With the study of adsorption in HSE06 (starting from r²SCAN's structures), we obtain for the (01-11) surface of Ni2GaAlSi (P3m1) an adsorption energy E_ads of H at the HSE06 level of -0.36 eV.

Calculations on Ge2O6Ti (Pmn21, orthorhombic) with r2SCAN yield a density ρ of 5.51 g/cc, a decomposition energy (negative if stable) of 9 meV per atom and an atomization energy per atom of 5.59 eV/atom.

With r2SCAN, we obtain for Dy10O34Si9Ti (Cm, monoclinic) a bulk modulus B of 146 GPa.

With DD-RSH-CAM, we obtain for BaMo2O8Rb2 (R-3m, rhombohedral) a calculated electronic band gap from the dielectric-dependent range-separated hybrid DD-RSH-CAM of 8.22 eV. Experimentally, it has an optical gap of 4.4 eV (UV/Vis-NIR absorption edge).

With GW (G₀W₀@HSE06), we obtain for As2Ca2TeZn2 (R-3m, rhombohedral) (start: HSE06) a calculated band gap of 1.66 eV.

With r²SCAN+rVV10, we obtain for RbYTe4 (P4/nbm) a density ρ of 5.38 g/cc, a decomposition energy (negative if stable) of -4 meV per atom and an atomization energy per atom of 3.62 eV/atom.

Calculations on AlF7SrZn (C2/c, monoclinic) with r2SCAN yield a net magnetic moment μ of 0.00 μB per atom.

With r2SCAN, we obtain for the GaPd2Sn3(01-15) surface (R3m, rhombohedral) a surface formation energy of 0.68 J/m^2.

With r²SCAN+rVV10, we obtain for ZnSnP2 (zinc tin phosphide) (P3m1, trigonal) an average volume per atom of 20.5 Å3/atom.

Calculations on cubic gallium antimonide with r²SCAN+rVV10 yield an average volume per atom of 28.4 Å3/atom.

Calculations on C7Ta8Zr3 (P-3m1, trigonal) with r2SCAN yield a ρ_ph(300 K) along the best-conducting direction (r2SCAN) of 14.70 μΩ-cm, a r2SCAN electrical resistivity anisotropy ratio (max/min) of 1.46, a phonon contribution to the resistivity at 77 K (Ziman formula, r2SCAN meta-GGA) of 1.80 μΩ-cm, a r2SCAN relative temperature coefficient of the electron-phonon resistivity, d(ln ρ)/dT, at 300 K of 0.448 % per K, a Drude relaxation time at 300 K (r2SCAN) of 22.6 fs and an intraband plasma energy at the r2SCAN level of 3.63 eV.

Calculations on AlHo4Ir (F-43m, cubic) with r2SCAN yield a density ρ of 9.77 g/cc, a decomposition energy (negative if stable) of -18 meV per atom and a total density of states (TDOS) at E_F of 0.58 per eV per atom.